DFT results

TiO₂ (titanium oxide) (Fd3̄m, No. 227) (+1.5% biaxial strain in the (001) plane) was studied in DFT-LDA, where its volume equals 23.9 Å³ per atom. Experiment gives unstrained TiO2 (P42/mnm) a volume of 10.41 Å³/atom (diffraction).